Task: estimate the PBEsol result for orthorhombic barium metatitanate (under +3.6% shear between [001] and [010]).
Answer: calculated direct band gap 2.260 eV
Experimentally, unstrained BaTiO3 (tetragonal, P4mm) has a smallest direct gap of 3.13 eV (single crystal, 298 K, from k^2 extrapolation, optical absorption edge).

Q: What does B1WC give for HgN3 (mercury(I) azide) (space group P21/c)?
A: The calculated direct band gap is 3.667 eV.

Q: What does DD-r2SCANH+SOC give for CBr4 (tetrabromomethane) (space group I-42m)?
A: The calculated direct band gap is 5.970 eV and the median energy of optical transitions is 12.84 eV.

Task: estimate the mTASK result for C4H10Se (space group P21) (at p = 4 GPa).
Answer: calculated direct band gap 5.173 eV

Task: estimate the PBE0-1/3 result for AgBC4PN3 (space group R3m).
Answer: calculated direct band gap 6.594 eV

Task: estimate the SOGGA result for CdSbSe2Cl (space group C2/m).
Answer: calculated direct band gap 1.078 eV

Task: estimate the HSE06 result for Ti2ZrBa3O9 (space group Amm2).
Answer: calculated direct band gap 3.689 eV

Q: What does PBEsol give for C4H7BrINTe2 (space group Cc)?
A: The calculated direct band gap is 1.700 eV.

Task: estimate the HSE06+D3 result for carbon dioxide-III (at p = 2 GPa).
Answer: calculated direct band gap 9.145 eV and hole effective mass (harmonic mean over directions) 2.410 m₀

Q: What does r2SCAN+D4 give for C2H3N (ethanenitrile) (space group P21/c) (at p = 1.5 GPa)?
A: The calculated direct band gap is 6.949 eV.

Task: estimate the HSE12s result for FeGaO4 (space group I41md) (-1.6% biaxial strain in the (001) plane).
Answer: calculated direct band gap 0.927 eV and largest atomic spin magnetic moment 3.070 μ_B

Task: estimate the HSE06 result for Ag3NO3Se (space group R3c) (uniaxially strained by +0.5% along [1-100]).
Answer: calculated direct band gap 1.986 eV

Q: What does r2SCANh give for BiMgKI6 (space group P312) ((0001) plane strained biaxially by +1%)?
A: The calculated direct band gap is 3.727 eV.

Task: estimate the HSE06+D3 result for C18H8S4 (space group P21/c).
Answer: calculated direct band gap 2.647 eV and hole effective mass (harmonic mean over directions) 1.454 m₀

Q: What does LC-ωPBE give for CaS2C2O6Br6 (space group R-3)?
A: The calculated direct band gap is 10.59 eV.

Q: What does HSE06 give for MgZn2O3 (space group P-3m1) (+1.6% biaxial strain in the (0001) plane, other dimensions held)?
A: The calculated direct band gap is 3.159 eV, the E_strain is 6.215 meV per atom and the average of the two in-plane principal stresses (tension taken as positive) is 6.572 GPa.
In the lab, MgZn2O3 (alloy, P63mc) shows a band gap of 3.99 eV (film, optical transmission).

Q: What does HSE06 give for AlInCaSe4 (space group I-4)?
A: The calculated direct band gap is 3.358 eV and the hole effective mass (harmonic mean over directions) is 1.340 m₀.

Task: estimate the LAK result for GaYN2 (space group R-3m).
Answer: calculated direct band gap 2.485 eV

Task: estimate the HSE06 result for K2Cs4SbP (space group P-6m2).
Answer: calculated direct band gap 0.852 eV

Q: What does LDA give for C28H18N6 (space group P-1) (at p = 1.5 GPa) (remark: doubtful: the gap is so narrow that the bands may be crossed or inverted)?
A: The calculated direct band gap is 0.169 eV.

Task: estimate the HSE06 result for MgZn5S4Se2 (space group P3m1) (at 3 GPa).
Answer: calculated direct band gap 2.892 eV and hole effective mass (harmonic mean over directions) 0.456 m₀

Q: What does HSE06+D3 give for alpha-perfluoromethane (at p = 1 GPa)?
A: The calculated direct band gap is 12.14 eV.

Task: estimate the r2SCAN0 result for ordered In0.75Ga0.25N (space group I-42m).
Answer: calculated direct band gap 1.784 eV

Task: estimate the HSE06 result for InScAl2N4 (space group I-4m2).
Answer: calculated direct band gap 3.426 eV

Task: estimate the GW (G0W0 from r2SCAN) result for Sc2O3 (scandium sesquioxide) (space group Pbca).
Answer: calculated direct band gap 6.364 eV
In the lab, Sc2O3 (Ia-3) shows a band gap of 5.7 eV.

Task: estimate the HSE06 result for Al6GaInAs8 (space group Cm).
Answer: calculated direct band gap 1.925 eV

Q: What does HSE06 give for AlIn5P6 (space group Pm)?
A: The calculated direct band gap is 1.750 eV.

Task: estimate the r2SCAN+D3(BJ) result for In5Ga3Se8 (space group P3m1) (+1% uniaxial strain along [11-20]).
Answer: calculated direct band gap 0.814 eV

Task: estimate the HSE06 result for Y2Si2O7 (space group P21/m) (+2% biaxial strain in the (001) plane, other dimensions held).
Answer: calculated direct band gap 6.996 eV

Task: estimate the PBEsol result for GaTaO4 (gallium orthotantalate) (space group C2/m).
Answer: calculated direct band gap 4.346 eV

Task: estimate the r2SCAN+D3(BJ) result for C5H5Br2N (space group Pca21) (at p = 4.5 GPa).
Answer: calculated direct band gap 2.310 eV

Task: estimate the AK13 result for Ge4SSe2Te (space group P4/mmm) (remark: doubtful: the gap is so narrow that the bands may be crossed or inverted).
Answer: calculated direct band gap 0.042 eV